PBE+D3(BJ) run on K5AuCS (R3m) finished: calculated band gap = 0.00 eV
SevenNet-l3i5+D3(BJ) (machine-learned potential) run on half-Heusler YPdSb (F-43m) finished: shear modulus (Hill average) = 34.80 GPa, Young's modulus (Hill average) = 92.75 GPa, elastic constant C11 = 138.8 GPa, elastic constant C12 = 69.00 GPa, elastic constant C44 = 34.73 GPa, Poisson's ratio (Hill average) = 0.333
MEAM (force field) run on CoCu2 (I4/mmm) finished: volume = 11.7 Å³ per atom
rSCAN run on ordered Ba0.5Ca0.5Ga2 (Pmmm) finished: calculated band gap = 0.00 eV
r2SCAN meta-GGA run on AuCuCoSn (P3m1) finished: volume = 17.0 Å³ per atom
r2SCAN meta-GGA run on RuB2 (Pmmn), uniaxially strained by -2.4% along [100] finished: volume = 8.8 Å³ per atom [experiment: unstrained RuB2 (Pmmn): volume = 8.97 Å³/atom (diffraction)]
DFT (PBEsol) run on LaLuF6 (P2/m) finished: calculated band gap = 6.33 eV
SevenNet-0 (machine-learned potential) run on Ru2CoPdSi8 (R-3m) finished: lowest optical phonon at the zone centre (negative if imaginary) = 29.59 cm⁻¹
PET-OMat-S (machine-learned potential) run on Au2AlSn (P-6m2), uniaxially strained by -2.25% along [0001] (remark: without LO-TO splitting) finished: highest zone-center phonon frequency = 188 cm⁻¹
GFN1-xTB (tight binding) run on InGa2P2As (P3m1), under an applied pressure of 4 GPa (remark: without LO-TO splitting) finished: highest zone-center phonon frequency = 367 cm⁻¹
revTPSS run on ZrBeSi (P63/mmc), biaxially strained by -0.75% in the (10-10) plane finished: volume = 14.2 Å³ per atom
DFT-LDA run on CsCl-type IrAl finished: mean Fermi velocity = 4.014 10⁵ m/s, Drude plasma energy (mean over directions) = 4.422 eV, resistivity times mean free path, ρλ (mean over directions) = 22.89 10⁻¹⁶ Ω m²
SCAN run on ordered MgSe0.4Te0.6 (C2/m), +1.12% [100]/[010] shear strain finished: calculated smallest direct gap = 1.370 eV
DFT (PBE) run on CsKHfF6 (P3m1) finished: volume = 18.8 Å³ per atom
DFT (PBEsol) run on PbZnSe2 (R-3m), constrained to the PbZnS2 lattice finished: density of states within about 0.2 eV of the Fermi level = 0.096 states/eV per atom
DFT (PBE) run on gamma-TiH (P42/mmc), under an applied pressure of 7.5 GPa finished: volume = 9.5 Å³ per atom